Computed values

| compound | space group | case | theory | atomic volume [Å3/atom] | measured |
|---|---|---|---|---|---|
| W3Nb2C2N3 | #156 | - | SOGGA11 | 10.5 | - |
| W | #223 | -1.5% biaxial strain in the (001) plane | hybrid DFT (HSE06) | 15.7 | unstrained W (Pm-3n): volume 16.42 Å³/atom (diffraction) |
| ZnCu4Hf | #216 | - | DFT (PBEsol) | 13.2 | - |
| Ge | #136 | - | MS-PBEl | 26.3 | Ge (Fd-3m): volume 22.63 Å³/atom (298 K, diffraction) |
| Cd3PdIr2 | #65 | - | SevenNet-0 (machine-learned potential) | 17.2 | - |
| TiCsO6Cl | #149 | -2.4% biaxial strain in the (0001) plane | PET-OMAD-S (machine-learned potential) | 14.6 | - |
| CdZnMgO3 | #1 | - | WC | 13.3 | - |
| ordered Zn0.5Hg0.5Te | #156 | -3% biaxial strain in the (11-20) plane | hybrid DFT (HSE06) | 31.2 | - |